Computed values

[r²SCAN+rVV10] orthorhombic disodium disilicate (Na2Si2O5) in #60: V/N = 13 Å³ per atom; vs measured: Na2Si2O5 (P21/c): volume 13.64 Å³/atom (diffraction)
[r²SCAN+rVV10] triclinic VSeS3 in #2: enthalpy of formation = -0.6 eV atom⁻¹
[r²SCAN+rVV10] TlAgCdSe2 in R3m: enthalpy of formation = -0.4 eV atom⁻¹
[Boltzmann equation in PET-MAD, on a structure that the potential relaxed and DFT didn't] orthorhombic lutetium cobalt aluminum oxide LuCo2AlO6 in #63, temperature: 300: average lattice thermal conductivity at 300 K from the Boltzmann transport equation with a machine-learned potential = 21.76 W m-1 K-1, phonon thermal conductivity in the direction of highest conductivity at 300 K from Boltzmann transport calculations with an ML potential = 26.82 W m-1 K-1, lattice contribution to the thermal conductivity at 300 K, minimized over direction (Boltzmann equation, ML interatomic potential) = 11.97 W m-1 K-1, max-to-min anisotropy ratio of the phonon thermal conductivity at 300 K from BTE calculations with a machine-learned force field = 2.24, Tr(κ_L)/3 of the isotope-pure crystal at 300 K from the phonon Boltzmann equation with an ML interatomic potential = 21.78 W m-1 K-1, average phonon linewidth-to-frequency ratio at 300 K from the Boltzmann transport equation with a machine-learned interatomic potential = 0.8 %